{"formula": "CuF3", "sg": "C2/m", "case": "biaxially strained by -0.8% in the (001) plane", "xc": "HSE06+D3(BJ)", "max. atomic spin moment m_s [μ_B]": 1.286, "E_strained − E_unstrained [meV/atom]": 0.815, "average in-plane stress (σ_xx + σ_yy)/2 (tensile > 0) [GPa]": -1.342}
{"formula": "orthorhombic AgAlO2", "xc": "r²SCAN", "lowest q = 0 optical phonon frequency ν_opt (minus sign if imaginary) [1/cm]": 49.00}
{"formula": "Sr2IrGa", "sg": "R3m", "xc": "SevenNet-l3i5 (machine-learned potential)", "lowest q = 0 optical phonon frequency ν_opt (minus sign if imaginary) [1/cm]": 68.40}
{"formula": "Sr3Al2O6", "sg": "I4/mmm", "case": "biaxially strained by +0.8% in the (001) plane", "xc": "r²SCAN", "E_strained − E_unstrained [meV/atom]": 1.477, "average in-plane stress (σ_xx + σ_yy)/2 (tensile > 0) [GPa]": 2.509}
{"formula": "TaWMo2P4", "sg": "Fmm2", "xc": "MS0", "density of electronic states g(E) within roughly 0.2 eV on either side of the Fermi level [states/eV per atom]": 0.386}
{"formula": "CaPdZnGa2", "sg": "I-4m2", "xc": "r²SCAN", "formation energy per atom [eV/atom]": -0.6}
{"formula": "In2SeBr6", "sg": "I4/m", "xc": "LDA", "formation energy per atom [eV/atom]": -0.7}
{"formula": "LaTaSi", "sg": "P4/nmm", "case": "on the lattice of LaZrSi", "xc": "r²SCAN", "phonon-limited basal-plane resistivity at 300 K [uOhm cm]": 64.33, "c-axis electron-phonon resistivity at 300 K [uOhm cm]": 112.9, "electron-phonon coupling constant λ": 0.358, "electronic MFP λ_e (T = 300 K) [nm]": 4.119}
{"formula": "K3TaS4", "sg": "I-43m", "xc": "r²SCAN", "ρ [g/cc]": 3.030, "average distance from each atom to its closest neighbor [Å]": 2.617, "cell parameter a [Å]": 7.761, "avg. NN distance at the K site (4 neighbors) [Å]": 3.169}
{"formula": "LaZn4Pd", "sg": "F-43m", "xc": "GGA-PBEsol", "remark": "without LO-TO splitting", "top zone-centre optical mode [1/cm]": 241}
{"formula": "TiCo2Ga", "sg": "Fm-3m", "observed": "volume 12.47 Å³/atom (diffraction)", "xc": "r2SCAN-L", "average volume per atom [Å³/atom]": 12}
{"formula": "FeB", "sg": "Cmcm", "observed": "FeB (Pnma): saturation moment per atom 0.56 μB (extrapolated to 0 K)", "xc": "PBEsol+SOC", "total magnetic moment per atom [Bohr magnetons per atom]": 0.7}
{"formula": "Mn2PtGe", "sg": "P4/mmm", "xc": "r²SCAN", "remark": "without LO-TO splitting", "top zone-centre optical mode [1/cm]": 247}
{"formula": "infinite-layer CaCuO2", "case": "+3% biaxial strain in (100), no Poisson relaxation", "xc": "r²SCAN", "average distance from each atom to its closest neighbor [Å]": 2.081, "min. Cu–1NN distance [Å]": 1.917, "maximum first-shell Cu–neighbour separation r_max [Å]": 1.974}
{"formula": "AlAs", "sg": "P4/nmm", "observed": "AlAs (F-43m): density 3.73 g/cm³ (300 K)", "xc": "rVV10", "ρ [g/cc]": 3.620, "average distance from each atom to its closest neighbor [Å]": 2.564, "cell parameter a [Å]": 4.056, "c lattice constant [Å]": 5.684, "avg. NN distance at the Al site (4 neighbors) [Å]": 2.564}
{"formula": "Ba2CdB2O6", "sg": "C2/m", "xc": "HSE", "calculated smallest direct gap [eV]": 4.992}
{"formula": "HfCoNiSi3", "sg": "R3m", "case": "biaxially strained by +1% in the (0001) plane", "xc": "PET-OMAD-S (machine-learned potential)", "remark": "without LO-TO splitting", "top zone-centre optical mode [1/cm]": 347}
{"formula": "scheelite-type BaWO4", "sg": "I41/a", "observed": "formation enthalpy -407.7 kcal/mol, or -2.947 eV/atom (298 K)", "xc": "LDA", "remark": "doubtful: it includes the strain energy of another functional's geometry", "formation energy per atom [eV/atom]": -2.9}
{"formula": "RbO3", "sg": "P21", "xc": "LDA", "formation energy per atom [eV/atom]": -0.8}
{"formula": "BaFeAsO6", "sg": "P312", "case": "using the BaRuAsO6 cell parameters", "xc": "r²SCAN", "total magnetic moment per atom [Bohr magnetons per atom]": 0.3}
{"formula": "SiSe2", "sg": "I-42d", "case": "at a pressure of 1.5 GPa", "observed": "SiSe2 (phase not stated) at ambient pressure: band gap 2.4 eV", "xc": "HSE", "calculated energy gap [eV]": 3.3}
{"formula": "ScTe", "sg": "P4/nmm", "xc": "r²SCAN", "ρ(300 K) [uOhm cm]": 84}
{"formula": "HfPtNiGa", "sg": "F-43m", "xc": "PET-OMat-S (machine-learned potential)", "average volume per atom [Å³/atom]": 16}
{"formula": "HfSSe", "sg": "P3m1", "case": "-2.4% biaxial strain in the (0001) plane, other dimensions held", "xc": "rVV10", "E_strained − E_unstrained [meV/atom]": 13.84, "average in-plane stress (σ_xx + σ_yy)/2 (tensile > 0) [GPa]": -3.926}
{"formula": "Pt2Mo-type VNi2", "case": "biaxially strained by +1.6% in the (010) plane", "xc": "MEAM (force field)", "remark": "doubtful: it relaxed to a cell whose proportions differ from the given one's by over 8%", "lowest q = 0 optical phonon frequency ν_opt (minus sign if imaginary) [1/cm]": 195.6}
{"formula": "SnGeC6", "sg": "P3m1", "xc": "PET-MAD-S 1.6 (machine-learned potential)", "remark": "without LO-TO splitting", "top zone-centre optical mode [1/cm]": 1206}
{"formula": "CoGe", "sg": "Pnma", "case": "-3% biaxial strain in the (010) plane, other dimensions held", "xc": "PET-OMAD-S (machine-learned potential)", "E_strained − E_unstrained [meV/atom]": 28.96, "average in-plane stress (σ_xx + σ_yy)/2 (tensile > 0) [GPa]": -13.00}
{"formula": "MgSiAs2", "sg": "Cm", "xc": "GGA-PBEsol", "Voigt–Reuss–Hill shear modulus [GPa]": 24.62, "Hill Young's modulus E_H [GPa]": 65.00, "Poisson's ratio ν_H in the Hill approximation": 0.320, "speed of sound (longitudinal, polycrystalline) [km/s]": 5.096, "isotropic aggregate V_S [km/s]": 2.621, "θ_D from elastic constants [K]": 305.4}
{"formula": "MgZrAuAg", "sg": "F-43m", "xc": "SevenNet-0 (machine-learned potential)", "speed of sound (longitudinal, polycrystalline) [km/s]": 3.779, "isotropic aggregate V_S [km/s]": 1.448, "θ_D from elastic constants [K]": 182.8}
{"formula": "CaAgF4", "sg": "I4/mcm", "xc": "r²SCAN", "density of electronic states g(E) within roughly 0.4 eV on either side of the Fermi level [states/eV per atom]": 0.442}
{"formula": "ZrZnCu4", "sg": "F-43m", "xc": "HSE", "remark": "without LO-TO splitting", "top zone-centre optical mode [1/cm]": 328}
{"formula": "Sr3TiSn2O9", "sg": "P-3m1", "xc": "SevenNet-l3i5 (machine-learned potential)", "average volume per atom [Å³/atom]": 13}